DFT results

Y<sub>2</sub>IrZn (space group P2<sub>1</sub>/m, monoclinic); r2SCAN; density: 8.12 g/cm³; energy above competing phases: 9 meV/atom; cohesive energy: 4.90 eV/atom; states at Fermi level: 0.73 per eV per atom
Cu<sub>2</sub>InAlSe<sub>4</sub> (space group I-4, tetragonal); r2SCAN; shear modulus: 27 GPa; Young's modulus: 71 GPa
CuGeAsS (space group R3m, rhombohedral); HSE06; calculated least direct gap: 0.39 eV; calculated band gap with spin-orbit coupling: 0.39 eV
GeIrS (space group P2<sub>1</sub>/c, monoclinic), (100) slab; r2SCAN; ionization potential: 5.59 eV
ScTa<sub>3</sub>O<sub>9</sub> (space group P2<sub>1</sub>/m, monoclinic); DD-r2SCANH with spin-orbit coupling; calculated band gap: 5.50 eV
KNd(SO<sub>4</sub>)<sub>2</sub> (space group P-1, triclinic); BSE on r2SCAN; linear dichroism of the S K edge: 0.74 Mb; depth of the S K edge's first peak under the conduction band by the Bethe-Salpeter equation: 2.1 eV
Na3LaO3 (space group Pm-3m); r2SCANh; electronic permittivity: 3.17; lowest optical vibration at Γ: 131 cm⁻¹; highest vibration at Γ, with the longitudinal shift: 535 cm⁻¹
Zr<sub>3</sub>Cu<sub>2</sub>Tl<sub>2</sub> (space group Cmmm, orthorhombic); r2SCAN; volume: 19.5 Å³/atom
ZnInAsTe (space group R3m, rhombohedral); Boltzmann equation in r2SCAN+rVV10; share of the lattice thermal conductivity that is tunnelling between modes at 300 K by the Boltzmann equation in r2SCAN: 0.59 %; ratio of the best direction's lattice thermal conductivity to the worst's at 300 K by the Boltzmann equation in r2SCAN: 1.24; lattice thermal conductivity in its worst direction at 300 K by the Boltzmann equation in r2SCAN: 10.56 W/(m K); mean width of the phonons, as a share of their frequency, at 300 K by the Boltzmann equation in r2SCAN: 1.57 %; mean lattice thermal conductivity in r2SCAN with dispersion forces at 300 K: 12.28 W/(m K)
YCu<sub>6</sub>In<sub>6</sub> (space group Immm, orthorhombic); r2SCAN; product of λ and the phonons' mean square energy: 45.2 meV²; logarithmic mean energy of the phonons that couple in r2SCAN, with any correction for spin-orbit coupling: 12.3 meV
La<sub>2</sub>Zn<sub>3</sub>Al<sub>6</sub> (space group P-62m, hexagonal); r2SCAN; ratio of the second-greatest to the greatest of the three principal plasma energies: 0.67; share of sunlight that a flat surface absorbs: 41 %; transmittance of daylight through a film 10 nm thick: 12 %; plasmonic quality −ε1/ε2 at 633 nm: 0.00; reflectance at 633 nm: 63 %; contrast of the reflectance between polarisations at 633 nm: 2 points
Sr<sub>2</sub>Rh<sub>12</sub>Si<sub>7</sub> (space group P-6, hexagonal); r2SCAN, for the best-conducting or the mean polarisation (remark: above a zero of ε1 at 0.87 eV that is too damped to count); energy of the lowest plasmon for the best-conducting or the mean polarisation: 17.68 eV
TiGe<sub>2</sub>O<sub>6</sub> (space group C2/c, monoclinic); HSE06; calculated band gap: 5.13 eV
Li<sub>2</sub>SiSe<sub>3</sub> (space group Cmc2<sub>1</sub>, orthorhombic); r2SCAN; lattice thermal conductivity along a at 300 K by the Boltzmann equation in r2SCAN: 2.74 W/(m K); lattice thermal conductivity along b at 300 K by the Boltzmann equation in r2SCAN: 3.35 W/(m K); lattice thermal conductivity along c at 300 K by the Boltzmann equation in r2SCAN: 4.06 W/(m K); free path beyond which half of the heat is carried at 300 K by the Boltzmann equation in r2SCAN: 80.8 nm; mean lattice thermal conductivity with one isotope of each element at 300 K by the Boltzmann equation in r2SCAN: 3.46 W/(m K); share of the heat-carrying phonons' scattering that is by four-phonon collisions at 300 K by the Boltzmann equation in r2SCAN: 14.8 %
In<sub>4</sub>Te<sub>3</sub>S (space group P6<sub>3</sub>mc, hexagonal); TASK; calculated excess of the least direct gap over the band gap in TASK: 0.00 eV
HfZr<sub>5</sub>Zn<sub>4</sub> (space group P4mm, tetragonal); isotropic Eliashberg theory in r2SCAN; superconducting temperature by isotropic Eliashberg theory in r2SCAN: 0.1 K
BiNiSe (space group P2<sub>1</sub>3, cubic); r2SCAN+rVV10; volume: 19.8 Å³/atom
B2 C2 Dy1 (space group #127); PBEsol; bulk modulus: 192 GPa
CaLaGe<sub>3</sub> (space group Cmcm, orthorhombic); r2SCAN; magnetic moment: 0.00 μB/atom
Ba<sub>3</sub>Ta<sub>2</sub>O<sub>8</sub> (space group I4<sub>1</sub>/a, tetragonal), (101) slab; r2SCAN; ionization potential: 5.15 eV
RhBr3 (space group P63/mcm), (21-30) surface; r2SCAN+U+rVV10; surface energy: 0.14 J/m2
La4P3Br (space group R-3m); r2SCAN; shear modulus: 37 GPa; Young's modulus: 92 GPa
CdP<sub>4</sub> (space group P2<sub>1</sub>/c, monoclinic); r2SCAN; volume: 20.7 Å³/atom [expt.: volume = 20.67 Å³/atom (diffraction)]
Rb2Sn2S3 (space group P21/c), temperature: 600, bands: hse06, carriers: holes, doping: 19; AMSET without the carriers' screening of phonons (r2SCAN's bands fitted to HSE06's, with spin-orbit coupling); Seebeck coefficient with 10¹⁹ holes per cm³ at 600 K by AMSET: 540 μV/K; peak power factor with holes at 600 K by AMSET: 1.0 μW/(cm K²); peak power factor with holes at 600 K by AMSET along the best axis: 1.9 μW/(cm K²); ratio of the best axis's peak power factor with holes at 600 K by AMSET to the worst axis's at that doping: 8.2; peak figure of merit with holes at 600 K for an assumed lattice: 0.06
Mo<sub>2</sub>Te<sub>3</sub>Se (space group P3m1, trigonal); HSE06; calculated least direct gap: 1.18 eV; calculated band gap with spin-orbit coupling: 0.98 eV
Zr<sub>5</sub>Os (space group C2/m, monoclinic); r2SCAN; width of the hyperbolic range of photon energy: 0.00 eV; chroma C*: 0.0; lightness L*: 78.2; redness a*: 0.00; yellowness b*: 0.0; least plasma energy over polarisations: 3.23 eV
Hf2Sn (space group Pnma), (103) surface; r2SCAN; work function: 3.90 eV
KNdPdO<sub>3</sub> (space group C2/m, monoclinic); HSE06; formation energy: -2.02 eV/atom
Sc<sub>4</sub>PtGa<sub>3</sub> (space group Im-3m, cubic); r2SCAN; formation energy: -0.80 eV/atom
body-centered tetragonal NbO<sub>2</sub> (space group I4<sub>1</sub>/a, tetragonal); TASK; calculated band gap: 0.96 eV [expt.: band gap = 0.88 eV]
Ba5Bi3O (space group I4/mcm), (100) surface; r2SCAN; ionization potential: 2.22 eV
Ag2GeTeS2 (space group Imm2); r2SCAN+rVV10; magnetic moment: 0.00 μB/atom